Calculated properties

At the r2SCAN+rVV10 level, MoBr3 [P-62m, no. 189] shows a volume per atom of 28.4 A^3/atom. Experiment gives MoBr3 (Pmmn) a volume of 28.70 Å³/atom (298 K, diffraction).
At the DFT-PBE level, V7Pd [Pm-3] shows a volume per atom of 13.8 A^3/atom.
According to DFT (r2SCAN), CuAsO4 [C2/c, no. 15] has a volume per atom of 11.8 A^3/atom.
At the DFT (r2SCAN) level, Ba3Zr2Os2O12 [P6_3/mmc, no. 194] shows a volume per atom of 14.8 A^3/atom.
According to DFT (r2SCAN), (H3O)H2SO4(HSO4)·H2O [P1, no. 1] (NM calculation) has a volume per atom of 10.8 A^3/atom. Experiment gives H4SO5 (P21/c) a volume of 9.63 Å³/atom (160 K, diffraction).
According to DFT-PBE, GdIrSn [P-62m, no. 189] has a volume per atom of 21.8 A^3/atom.
According to r2SCAN+rVV10, Rb2SbBr6 [Fm-3m, no. 225] has a volume per atom of 33.2 A^3/atom. In the lab, Rb2SbBr6 (I41/amd) shows a volume of 34.54 Å³/atom (diffraction).
At the optB86b-vdW level, InO(OH) [Pmn2_1, no. 31] shows a volume per atom of 10.2 A^3/atom. Measurements on InO(OH) (Pmn21) find a volume of 9.80 Å³/atom (diffraction).
According to DFT (r2SCAN), NiTcO2(OH)2 [Fdd2, no. 43] has a volume per atom of 8.3 A^3/atom.
At the hybrid DFT (HSE06) level, cubic SrNbO3 shows a volume per atom of 13.0 A^3/atom. Experimentally, SrNbO3 (Pnma) has a volume of 13.07 Å³/atom (diffraction).
According to r2SCAN+U, CsFe2Sb2O7 [P1] has a volume per atom of 17.5 A^3/atom.
According to DFT-PBE, LuScO3 [Pnma, no. 62] has a volume per atom of 12.2 A^3/atom.
According to DFT (r2SCAN), NaPdAs [P6_3/mmc, no. 194] has a volume per atom of 17.1 A^3/atom.
According to DFT-PBE, Cr5F14 [P4/m, no. 83] has a volume per atom of 14.8 A^3/atom.
At the DFT (r2SCAN) level, GdLuNi4 [F-43m, no. 216] shows a volume per atom of 14.8 A^3/atom.
At the r2SCAN+rVV10 level, CuBr2 [I-42d, no. 122] shows a volume per atom of 26.9 A^3/atom. As measured, CuBr2 (C2/m) has a volume of 25.58 Å³/atom (293 K, diffraction).
According to PBE+U, Cu2Ni3O5 [C2/m, no. 12] has a volume per atom of 10.0 A^3/atom.
At the DFT (r2SCAN) level, Zr6FeBi2 [P-62m, no. 189] shows a volume per atom of 22.3 A^3/atom.
According to r2SCAN+rVV10, AgRuF4 [P2_1/c, no. 14] has a volume per atom of 13.0 A^3/atom.
At the DFT-PBE level, La2YScO6 [P2_1/c, no. 14] shows a volume per atom of 14.5 A^3/atom.
At the hybrid DFT (HSE06) level, tetragonal LaOF [P4/nmm] shows a volume per atom of 16.1 A^3/atom. As measured, it has a volume of 16.32 Å³/atom (diffraction).
At the HSE06+D3 level, PdPtBr4 [C2/c, no. 15] shows a volume per atom of 24.8 A^3/atom.
At the DFT-PBE level, SrMgAg [Pnma, no. 62] shows a volume per atom of 28.3 A^3/atom.
At the DFT (r2SCAN) level, KPd2As2 [I4/mmm, no. 139] shows a volume per atom of 22.5 A^3/atom.